Q: What does HSE06@PBE give for the (001) surface of stishovite (SiO2) (P42/mnm) (5.4 Å film)?
A: The theoretical E_g is 6.28 eV.
In the lab, bulk SiO2 (P42/mnm) shows an optical gap of 8.75 eV (single crystal, 290 K, optical absorption threshold).

Task: estimate the PBE+D3 result for the ordered Si0.5Sn0.5(010) surface (Imm2) (6.3-Å-thick slab passivated with hydrogen).
Answer: theoretical E_g 0.40 eV

Q: What does DFT (PBEsol) give for NaNbSe2 (P63/mmc)?
A: The theoretical E_g is 0.48 eV.

Task: estimate the DFT (PBEsol) result for the RuPdNiSi6(100) surface (I4mm) (3.9 Å thick).
Answer: theoretical E_g 0.00 eV

Q: What does rSCAN give for the Ga2AlAs3(100) surface (Imm2) (4.1 Å thick)?
A: The theoretical E_g is 2.01 eV.

Task: estimate the r2SCAN meta-GGA result for KRb3Na4Te4 (P-43m).
Answer: theoretical E_g 2.48 eV

Q: What does DFT (PBE) give for the CuPt-ordered GaP0.5As0.5(11-20) surface (6.0 Å thick)?
A: The theoretical E_g is 0.41 eV.
In experiments on bulk GaP0.5As0.5 (alloy, F-43m), the band gap is 2.0 eV (300 K).

Task: estimate the HSEsol result for the rock-salt SrTe(110) surface (Fm-3m) (7.0 Å thick).
Answer: theoretical E_g 1.66 eV
Experimentally, bulk SrTe (Fm-3m) has a smallest direct gap of 3.6 eV (optical spectroscopy).

Task: estimate the r2SCAN+rVV10 result for the PtNiGeSi(010) surface (P21/m) (3.5 Å thick).
Answer: theoretical E_g 0.00 eV

Q: What does HSE06@PBE give for ordered Cs0.5K0.5Br (P-3m1)?
A: The theoretical E_g is 5.51 eV.

Q: What does PBE+D4 give for the CaAl2Si2(11-20) surface (P-3m1) (4.1 Å thick)?
A: The theoretical E_g is 0.72 eV.
Experimentally, bulk CaAl2Si2 (CaAl2Si2 type, P-3m1) has a band gap of 0 eV (a metal, no gap).

Q: What does PBEsol+D3(BJ) give for the MgZn2S2Se(11-20) surface (P3m1) (3.9 Å thick)?
A: The theoretical E_g is 3.01 eV.

Q: What does DFT (PBEsol) give for the FeCo2Ni3(110) surface (P4mm) (5.2 Å thick)?
A: The theoretical E_g is 0.00 eV.

Task: estimate the DFT (PBEsol) result for ordered Ta0.5Nb0.5As2 (Cm).
Answer: theoretical E_g 0.00 eV

Task: estimate the HSE06 hybrid DFT result for the (010) surface of CuGaSSe (Cc) (3.8 Å film).
Answer: theoretical E_g 3.15 eV
When bulk CuGaSSe (I-42d) is measured, the band gap is 2.08 eV (experimental value quoted from Samanta).

Task: estimate the HSE06@PBE result for Hf4PtS8Se2 (Cm).
Answer: theoretical E_g 1.45 eV